Simulation summary

Calculations on S [R-3m] with HSE06+D3(BJ) yield a calculated band gap of 0.0 eV. Experiment gives S (Fddd) a band gap of 2.65 eV (298 K).
Calculations on SrCaS2O8 [R-3] (+1.6% uniaxial strain along [0001], other dimensions held) with WC yield a calculated band gap of 6.1 eV.
Calculations on InGa2NAsP [Pm] (on the lattice of InAl2NAsP) with r²SCAN yield a calculated band gap of 0.0 eV.
Calculations on Al2MoRh3 [P4/mmm, tetragonal] (uniaxial strain ∥ [001]: -0.75%) with PBEsol yield a calculated band gap of 0.0 eV.
Calculations on O5PdRaSr2 [Immm, orthorhombic] (uniaxial strain ∥ [010]: -1.6%) with r²SCAN yield a calculated band gap of 0.0 eV.
With PBEsol, we obtain for V6CrGe [Pm-3] (+2.4% uniaxial strain along [001]) a calculated band gap of 0.0 eV.
Calculations on Ca2MnSe3 [Cmcm, orthorhombic] (spin polarization neglected) with HSE06 yield a calculated band gap of 0.0 eV.
With LAK, we obtain for BiNiO3 [R3c] a calculated band gap of 0.0 eV. Measurements on BiNiO3 (triclinic distorted perovskite, P-1) find a band gap of 1.1 eV (powder, soft X-ray emission and absorption).
Calculations on ordered TaReS1.5Te2.5 [P3m1, trigonal] with rVV10 yield a calculated band gap of 0.0 eV.
Calculations on Cd2InO6Sb [R3, rhombohedral] with r²SCAN+D3(BJ) yield a calculated band gap of 1.4 eV.
With rVV10, we obtain for ScSe3Si [P-31m, trigonal] a calculated band gap of 1.1 eV.
With r²SCAN0, we obtain for Ba3CaAg4Se2Te2F4 [I4mm] (+2.4% biaxial strain in the (001) plane) a calculated band gap of 2.8 eV.